PTe [Cmcm, orthorhombic] by SCAN+rVV10 -> theoretical energy gap 0.0 eV
ordered Fe3Al0.75Ga0.25 [Imm2, orthorhombic], collinear AFM, moments changing sign from one (010) plane to the next by HLE17 -> average DOS within approximately ±0.4 eV of the Fermi level 0.982 states/eV per atom, maximum local spin moment 2.399 Bohr magnetons
gamma-TiAl [P4/mmm, tetragonal], uniaxial [110] strain of +2.25% by LDA -> average volume per atom 15 Å^3/atom
Ti3Ge [Pm-3n, cubic] by MACE-MPA-0 (machine-learned potential) -> compression modulus 147 GPa
Ti3SnO [Pm-3m] by HSE06 (remark: doubtful: it includes the strain energy of another functional's geometry) -> formation energy from the elements -1.2 eV/atom
ZrTeSe4 [C2/m, monoclinic] by rev-vdW-DF2 -> theoretical energy gap 0.5 eV
C4H5N3O2 [P1, triclinic], pressure: 4 GPa by BLYP+D3 -> reciprocal of the direction-averaged inverse hole effective mass 1.407 m₀
Al3HfRh8 [P3m1, trigonal] by r2SCAN -> formation energy from the elements -0.3 eV/atom
Ba2MgS2Br2 [I4/mmm, tetragonal], (001) plane strained biaxially by +2.4% by r2SCAN+D4 -> average volume per atom 30 Å^3/atom
VCrPt6 [P4/mmm, tetragonal] by HSE06 -> magnetization M 0.5 μB/atom
Cs2CuAsCl6 [Fm-3m, cubic] by r2SCAN -> average volume per atom 26 Å^3/atom
C6H10INO2 [P-1, triclinic] by r2SCAN+D3(BJ) -> average volume per atom 10 Å^3/atom [experiment: volume 10.57 Å³/atom (293 K, diffraction)]
BaMgAu [P-62m, hexagonal] by r2SCAN+D4 (remark: doubtful: it includes the strain energy of another functional's geometry) -> formation energy from the elements -0.6 eV/atom
ZnTaNi2 [P4/mmm, tetragonal] by PBEsol -> compression modulus 194 GPa
Y3ScGeBiS2 [Pm, monoclinic] by LDA -> average DOS within approximately ±0.2 eV of the Fermi level 0.308 states/eV per atom
K2Se5 [C2/m, monoclinic] by HSE06 -> theoretical energy gap 1.4 eV
FrCrF6 [R-3m, rhombohedral], magnetic ordering: ferromagnetic by vdW-DF2 (remark: doubtful: the average over energy may be far from the value at the Fermi level itself, and can even change the other way) -> average DOS within approximately ±0.4 eV of the Fermi level 0.521 states/eV per atom
SrAg2SiO3Se [P1] by TASK -> m_e* 0.31 m₀
RhCoNi2Al4 [Amm2, orthorhombic] by OFR2 -> magnetization M 0.1 μB/atom
La2Y3LuO9 [P3m1, trigonal], (10-10) plane strained biaxially by +0.8% by HSE06+BSE -> n(589 nm) with excitonic effects 2.143
MnFeRhGe [F-43m, cubic], (111) plane strained biaxially by -1.6% by r2SCAN -> magnetization M 1.0 μB/atom
C6H6INO [P21] by HSE06+D3(BJ) -> formation energy from the elements -0.2 eV/atom
SeO2 [Pmc21] by LDA -> m_e* 1.15 m₀
WRu8 [I4/mmm] by r2SCAN -> formation energy from the elements 0.1 eV/atom